Simulation summary

When Sb2SeSTe (P2/m) is calculated with PBE+D3(BJ), the calculated band gap is 0.4 eV. When a sheet of AlN is calculated with HSEsol, the calculated band gap is 4.0 eV. When In2SeS (P-6m2) is calculated with GW (G0W0 from PBE), the calculated band gap is 1.1 eV. We ran HSE06@PBE on a (010)-oriented surface of GeSi2N4 (P2_1/m) (4.5 Å thin film) and found that its calculated band gap is 1.8 eV. When the (001) surface of stishovite (SiO2) (P42/mnm) (8.0 Å film) is calculated with PBE, the calculated band gap is 2.6 eV. Measurements on bulk SiO2 (P42/mnm) find an optical gap of 8.75 eV (single crystal, 290 K, optical absorption threshold). When a (100)-oriented surface of In3GaTe2Se2 (C2) (8.2 Å thin film) is calculated with HSE06 (remark: doubtful: the cells may differ in a second way, such as a distortion that only some of them made, so their differences needn't come from the stated change), the calculated band gap is 0.9 eV. When a (001)-oriented surface of HfZrO4 (P2_1/m) (7.1 Å thin film) is calculated with HSE06@PBE (remark: doubtful: the cells may differ in a second way, such as a distortion that only some of them made, so their differences needn't come from the stated change), the calculated band gap is 5.5 eV. We ran PBE0@PBE on SrI2 (Pnma) and found that its calculated band gap is 5.5 eV.